Task: estimate the r2SCAN+rVV10 result for BaMg2Sb2 [I4/mmm] (remark: without LO-TO splitting).
Answer: top optical phonon 271 cm⁻¹

Task: estimate the r²SCAN result for AgPtCl2F4 [C2/m] (remark: has imaginary modes; without LO-TO splitting).
Answer: top optical phonon 555 cm⁻¹

Task: estimate the r2SCAN+rVV10 result for TlI-type thallium monobromide (remark: without LO-TO splitting).
Answer: top optical phonon 83 cm⁻¹

Q: What does r²SCAN give for ZrTiO4 (zirconium titanate) [P21/c] (remark: has imaginary modes; without LO-TO splitting)?
A: The top optical phonon is 795 cm⁻¹.
When ZrTiO4 (zirconium titanate, Zr/Ti disordered, Pbcn) is measured, the highest zone-centre phonon is 790 cm⁻¹ (powder, Raman spectroscopy).

Q: What does r²SCAN give for Hf2TiO6 [P42/mnm] (remark: without LO-TO splitting)?
A: The top optical phonon is 806 cm⁻¹.

Q: What does r2SCAN+U give for CaLaNiFeO6 [Pc] (remark: without LO-TO splitting)?
A: The top optical phonon is 577 cm⁻¹.

Q: What does r²SCAN give for BaTa6O16 [Amm2] (remark: has imaginary modes; without LO-TO splitting)?
A: The top optical phonon is 895 cm⁻¹.

Task: estimate the r²SCAN result for BiZrTaO6 [P-31c] (remark: without LO-TO splitting).
Answer: top optical phonon 729 cm⁻¹